{"compound": "Rh2NiCu2Al5", "space_group": "C2/m", "system": "-0.8% uniaxial strain along [010]", "method": "DFT-PBEsol", "longest distance from Rh to its first shell of neighbours [Å]": 3.042, "mean transverse strain [%]": 0.214}
{"compound": "Ga2AlNAs2", "space_group": "I-4m2", "method": "DFT-PBE", "bulk modulus [GPa]": 81}
{"compound": "NbWV2O8", "space_group": "P2/m", "system": "+1% uniaxial strain along [100]", "method": "DFT-PBE", "magnetic moment [μB/atom]": 0.3}
{"compound": "BiCl3", "system": "free-standing 2D crystal, on the lattice of YCl3", "method": "WC", "ionization potential [eV]": 7.6}
{"compound": "Fe2O7Rb2Si2", "space_group": "No. 162", "method": "DFT-r2SCAN", "largest spin moment on one atom [μB]": 3.670}
{"compound": "BN", "space_group": "No. 187", "system": "at 4 GPa", "experimental value": "BN (P-6m2) at ambient pressure: optical gap = 6.04 eV (deep-UV cryogenic micro-photoluminescence of the exciton)", "method": "HSE06@PBE", "theoretical band gap [eV]": 5.6}
{"compound": "Ti4Mo2CN", "space_group": "P-3m1", "method": "PET-MAD-S 1.6 (machine-learned potential)", "volume [Å³/atom]": 13}
{"compound": "ordered W0.5Mo0.5S1.5Se0.5", "space_group": "No. 156", "method": "rev-vdW-DF2", "electron effective mass [m_e]": 0.56}
{"compound": "Cu2Co3Ni3", "space_group": "P4mm", "method": "SevenNet-l3i5 (machine-learned potential)", "elastic constant C44 [GPa]": 123.2, "Poisson's ratio (Hill average)": 0.331, "longitudinal speed of sound in a polycrystal [km/s]": 5.958, "transverse speed of sound in a polycrystal [km/s]": 2.997, "elastic Debye temperature [K]": 449.0}
{"compound": "ordered RbTa0.5Nb0.5O3", "space_group": "No. 123", "method": "DFT-PBE", "theoretical smallest direct gap [eV]": 2.001}
{"compound": "GeO7SiY2", "space_group": "No. 8", "system": "-3% uniaxial strain along [010], other dimensions held", "method": "GLLB-SC", "theoretical smallest direct gap [eV]": 8.146}
{"compound": "AlCo4Mn3", "space_group": "No. 229", "method": "DFT-PBEsol", "remark": "without LO-TO splitting", "highest zone-center phonon [cm-1]": 387}
{"compound": "Na2CuBr3", "space_group": "P-3m1", "system": "on the lattice of Ag2CuBr3", "method": "DFT-HSE06", "theoretical smallest direct gap [eV]": 3.465}
{"compound": "CuPt-ordered GaP0.5As0.5", "experimental value": "GaP0.5As0.5 (alloy, F-43m): band gap = 2.0 eV (300 K)", "method": "PBE0@PBE", "theoretical band gap [eV]": 2.5}
{"compound": "PbO", "system": "sheet", "method": "DFT-PBE", "electron affinity [eV]": 2.2}
{"compound": "β-As2Mg3", "experimental value": "As2Mg3 (Pn-3m): volume = 22.70 Å³/atom (diffraction)", "method": "DFT-PBE", "volume [Å³/atom]": 22}
{"compound": "Al2BrP", "space_group": "No. 187", "method": "rev-vdW-DF2", "lattice constant a [Å]": 3.799, "lattice constant c [Å]": 16.34, "density [g/cm³]": 2.681, "mean distance to the nearest neighbour [Å]": 2.427}
{"compound": "Heusler Co2MnSb", "space_group": "No. 225", "method": "revPBE", "remark": "doubtful", "density of states within about 0.2 eV of the Fermi level [states/eV per atom]": 0.338, "spin polarisation near the Fermi level [%]": 27.04}
{"compound": "CsCl-type CoSi", "space_group": "Pm-3m", "system": "+3.6% biaxial strain in the (111) plane", "method": "PET-OMat-S (machine-learned potential)", "energy relative to the unstrained cell [meV/atom]": 26.11, "mean in-plane stress, positive in tension [GPa]": 10.52}
{"compound": "MoReS8Sn2", "space_group": "No. 25", "system": "+1% uniaxial strain along [001]", "method": "rev-vdW-DF2", "density of states within about 0.4 eV of the Fermi level [states/eV per atom]": 0.348, "energy relative to the unstrained cell [meV/atom]": 0.718, "uniaxial stress, positive in tension [GPa]": 1.118}
{"compound": "Cu8Ge2HfSr", "space_group": "No. 65", "system": "-2.4% biaxial strain in the (010) plane", "method": "DFT-PBEsol", "volume [Å³/atom]": 14}
{"compound": "S4Se4Sn3Ti", "space_group": "No. 8", "system": "-1.5% uniaxial strain along [100]", "method": "PET-OMAD-S (machine-learned potential)", "energy relative to the unstrained cell [meV/atom]": 1.047, "uniaxial stress, positive in tension [GPa]": -0.951}
{"compound": "CN4Nb5", "space_group": "No. 166", "system": "at 20 GPa", "method": "DFT-PBEsol", "density of states within about 0.2 eV of the Fermi level [states/eV per atom]": 0.408}
{"compound": "Br6Cs3Y", "space_group": "No. 225", "method": "DFT-PBEsol", "theoretical smallest direct gap [eV]": 4.083}
{"compound": "β-N4Si3", "system": "-0.75% biaxial strain in the (0001) plane", "method": "GFN1-xTB (tight binding)", "hole mass (harmonic mean over directions) [m_e]": 1.666, "energy relative to the unstrained cell [meV/atom]": 1.635, "mean in-plane stress, positive in tension [GPa]": -3.111}
{"compound": "CdAg", "space_group": "Pm-3m", "system": "on the lattice of MgAg", "method": "optB88-vdW", "density of states within about 0.2 eV of the Fermi level [states/eV per atom]": 0.250}
{"compound": "O2Ti", "space_group": "No. 141", "system": "on the lattice of HfO2", "experimental value": "unstrained O2Ti (anatase, I41/amd): hole mass = 0.8 m_e", "method": "DFT-PBEsol", "hole mass (harmonic mean over directions) [m_e]": 1.062}
{"compound": "gamma-Ge3N4", "method": "TPSS", "remark": "doubtful: it includes the strain energy of another functional's geometry", "energy relative to the P31c structure [meV/atom]": 14.90}
{"compound": "InAl3N4", "space_group": "Cm", "method": "DFT-r2SCAN", "electron effective mass [m_e]": 0.26}
{"compound": "gamma-InSe", "space_group": "No. 160", "experimental value": "bulk modulus = 35 GPa (3-layer polytype, ultrasonic measurement)", "method": "PET-OMat-S+D3(BJ) (machine-learned potential)", "bulk modulus [GPa]": 28}
{"compound": "ordered CsCl0.5Br0.5", "space_group": "No. 99", "method": "rSCAN", "remark": "doubtful: it includes the strain energy of another functional's geometry", "formation energy [eV/atom]": -2.1}
{"compound": "Co3PdPt3", "space_group": "No. 146", "method": "revPBE", "magnetic moment [μB/atom]": 1.0}